DFT results

At the PBE level, rock salt magnesium oxide (-1.6% biaxial strain in the (001) plane) (remark: without LO-TO splitting) shows a highest zone-center phonon of 422 cm-1. As measured, unstrained MgO (rocksalt, Fm-3m) has a highest zone-centre phonon of 396 cm⁻¹ (single crystal, 300 K, infrared spectroscopic ellipsometry).

At the RPBE level, BiPd (space group P63/mmc) (+2.4% uniaxial strain along [1-100]) shows a density of states within about 0.2 eV of the Fermi level of 0.491 states/eV per atom and a mean Fermi velocity of 8.401 10⁵ m/s.

At the PBEsol level, CrNb2CN2 (space group Imm2) shows a volume of 10.0 Å³/atom.

At the r2SCAN+SOC level, NbWAl6 (space group P4/mmm) (at 12 GPa) shows a volume of 14.3 Å³/atom.

At the PET-OMAD-S (machine-learned potential) level, Sr2Hg4CdTl (space group R-3m) shows a volume of 25.7 Å³/atom.

According to PBEsol, ScGaO3 (space group P63/mmc) (+2.4% biaxial strain in the (11-20) plane) has an energy relative to the unstrained cell of 11.52 meV/atom and a mean in-plane stress, positive in tension of 6.987 GPa.

At the revPBE+D3(BJ) level, LaGa2 (space group P6/mmm) shows a volume of 23.1 Å³/atom. Experiment gives LaGa2 (P6/mmm) a volume of 23.71 Å³/atom (diffraction).

According to PBEsol, MgCuO2 (space group Pmc21) has a theoretical band gap of 0.00 eV.

According to PBE+D3, In2SeS (space group R3m) has an elastic constant C13 of 14.00 GPa, an elastic constant C33 of 34.56 GPa and an elastic constant C44 of 10.56 GPa.

At the PBEsol level, HgCu7S6Te2 (space group P3m1) shows a volume of 19.3 Å³/atom.

According to PBEsol, SiGa (space group F-43m) has a volume of 21.7 Å³/atom.

At the r2SCAN level, Cs3TaO8 (space group I-42m) (-1.5% biaxial strain in the (110) plane) shows an electron effective mass of 1.18 m_e.

According to PBEsol, SrCuGaP2 (space group I-4m2) has a density of 5.037 g/cm³, a mean distance to the nearest neighbour of 2.581 Å, a lattice constant a of 3.827 Å, a lattice constant c of 12.74 Å and a mean distance from the Sr site to its 8 nearest neighbours of 3.189 Å.

According to PBE, ScLaInAlO6 (space group R3) has an electron effective mass of 0.45 m_e.

According to PBE, post-perovskite calcium iridate (+1% biaxial strain in the (001) plane) has a density of states within about 0.2 eV of the Fermi level of 0.500 states/eV per atom, a spin polarisation near the Fermi level of -23.89 %, a largest spin moment on one atom of 0.341 μB, an energy relative to the unstrained cell of 2.211 meV/atom and a mean in-plane stress, positive in tension of 3.209 GPa.

At the PBE+D3(BJ) level, BeCd4Zn3Te8 (space group Pm) (+1% biaxial strain in the (100) plane) shows a hole mass (harmonic mean over directions) of 0.274 m_e.

According to PBEsol, Ga2Al2P3As (space group Pm) (+1.2% biaxial strain in the (100) plane) has a lowest optical phonon at the zone centre (negative if imaginary) of 74.64 cm⁻¹.

According to rev-vdW-DF2, AgBiSeCl2 (space group Cmcm) has a density of 6.110 g/cm³, a mean distance to the nearest neighbour of 2.729 Å, a lattice constant a of 4.091 Å, a lattice constant b of 13.95 Å, a lattice constant c of 8.890 Å and a mean distance from the Se site to its 4 nearest neighbours of 2.660 Å.

At the PBEsol level, PbBe2Ge2 (space group P4/nmm) (+3% uniaxial strain along [100]) (remark: doubtful: the k-mesh, or the interpolation on it, may be too coarse) shows a density of states within about 0.2 eV of the Fermi level of 0.232 states/eV per atom.

According to SevenNet-l3i5+D3(BJ) (machine-learned potential), LuSi2NbO8 (space group I-4m2) has a volume of 10.9 Å³/atom.

At the PET-OMAD-S (machine-learned potential) level, δ′-niobium nitride (space group P63/mmc) (remark: without LO-TO splitting) shows a highest zone-center phonon of 656 cm-1.

According to rev-vdW-DF2, BaMnAsCl (space group Cm) (+3.6% biaxial strain in the (001) plane) has a lattice constant a of 7.718 Å, a lattice constant b of 4.557 Å, a lattice constant c of 6.834 Å, a density of 4.182 g/cm³, a mean distance to the nearest neighbour of 2.672 Å and a shortest distance from As to its first shell of neighbours of 2.621 Å.

At the SCAN level, InAu3O2 (space group Pmma) (+0.75% uniaxial strain along [001]) shows a density of states within about 0.4 eV of the Fermi level of 0.172 states/eV per atom.

According to optB86b-vdW, ordered Sc0.5Al0.5N (space group P4/mmm) (+3% shear strain between [100] and [001]) has a theoretical band gap of 0.61 eV.

According to MACE-MPA-0 (machine-learned potential), HfSnTiN3 (space group P3m1) has a volume of 13.4 Å³/atom.

At the PBEsol level, CdGa2SnO6 (space group P-6m2) shows a volume of 12.7 Å³/atom.

At the SevenNet-l3i5 (machine-learned potential) level, InAlS3 (space group R32) shows a formation energy of -0.75 eV/atom.

According to PBEsol, Y2ScInN4 (space group C2/m) (-1.2% uniaxial strain along [001]) has a lattice constant a of 10.95 Å, a lattice constant b of 3.358 Å, a lattice constant c of 5.738 Å, a density of 6.288 g/cm³, a mean distance to the nearest neighbour of 2.311 Å and a shortest distance from In to its first shell of neighbours of 2.367 Å.

According to LAK, HfV2Si3 (space group Cmmm) has a density of states within about 0.2 eV of the Fermi level of 0.533 states/eV per atom.

According to r2SCAN, BaTaO3 (space group Pm-3m) has a volume of 13.7 Å³/atom.

At the rev-vdW-DF2 level, MgGe3O4 (space group I4mm) (on the lattice of MgSn3O4) shows a mean distance to the nearest neighbour of 2.062 Å and a mean distance from the Ge site to its 4 nearest neighbours of 2.138 Å.

According to r2SCAN, Pb2ZrNbO6 (space group P4/mmm) (+2% biaxial strain in the (001) plane) has a strain normal to the (001) plane of -1.239 %.